First-principles data

Within r²SCAN, Sn3Ge7Si2 (No. 8) is found to have a cell volume per atom of 25.1 A^3/atom. Within HSE06, SbInF6 (No. 148) (-0.75% equibiaxial strain in (0001)) (remark: doubtful: it relaxed to a cell whose proportions differ from the given one's by over 8%) is found to have a cell volume per atom of 18.5 A^3/atom. Within SevenNet-0 (machine-learned potential), TaSn2LaO6 (No. 225) is found to have a cell volume per atom of 16.3 A^3/atom. Within PBEsol, HfTi2Zn2Al2 (P2/m) is found to have a cell volume per atom of 16.0 A^3/atom. GeMg4O5 (No. 139) (at p = 20 GPa) was studied in PBEsol, where its cell volume per atom equals 9.2 A^3/atom. Within rVV10, C4Cl4S3 (No. 2) (+0.75% equibiaxial strain in (001)) is found to have a cell volume per atom of 20.5 A^3/atom. Measurements on unstrained C4Cl4S3 (P-1) find a volume of 21.18 Å³/atom (180 K, diffraction). RuZr6O (No. 2) was studied in HSE06, where its cell volume per atom equals 19.0 A^3/atom. Sc3ZnC (Cmcm) was studied in PBEsol, where its cell volume per atom equals 17.5 A^3/atom. Within PBEsol, PdPt2Co (No. 123) is found to have a cell volume per atom of 13.8 A^3/atom. Mo13Cu3 (No. 38) was studied in PET-MAD-S 1.6 (machine-learned potential), where its cell volume per atom equals 15.0 A^3/atom. Within r2SCAN+D3(BJ), C8H8N2O2 (No. 15) is found to have a cell volume per atom of 9.0 A^3/atom. Experiment gives it a volume of 9.38 Å³/atom (133 K, diffraction). Within PBEsol, Ni4Cu3 (I4/mmm) (+1.5% biaxial strain in the (001) plane) is found to have a cell volume per atom of 10.8 A^3/atom. ZrB (No. 62) was studied in PBEsol, where its cell volume per atom equals 13.2 A^3/atom. Within OFR2, CaTaO2 (C2/m) is found to have a cell volume per atom of 11.6 A^3/atom. Na3ClBr2 (No. 164) was studied in HSE06, where its cell volume per atom equals 25.4 A^3/atom. Within r²SCAN, W3MoSr6O18 (No. 146) is found to have a cell volume per atom of 13.6 A^3/atom. AgNiRhRu (No. 35) was studied in r²SCAN, where its cell volume per atom equals 14.0 A^3/atom. Within r²SCAN, SiGe (P-6m2) (-0.75% biaxial strain in the (10-10) plane) is found to have a cell volume per atom of 21.0 A^3/atom. Zn2SSe (No. 8) (ordered Cm structure with 44% unlike-atom pairs) was studied in r²SCAN, where its cell volume per atom equals 21.1 A^3/atom. Within vdW-DF3-opt2, ZnSe (No. 136) is found to have a cell volume per atom of 24.0 A^3/atom. In the lab, ZnSe (F-43m) shows a volume of 22.55 Å³/atom (diffraction). Within r²SCAN, KRbGe2H6 (No. 6) is found to have a cell volume per atom of 17.9 A^3/atom. Y3Pd2Zn4 (C2/m) was studied in PET-OMAD-S (machine-learned potential), where its cell volume per atom equals 19.0 A^3/atom. Within r²SCAN, NbSc4P5 (No. 71) is found to have a cell volume per atom of 18.1 A^3/atom. Pb2NiPdLa2 (No. 187) was studied in PBEsol, where its cell volume per atom equals 23.9 A^3/atom.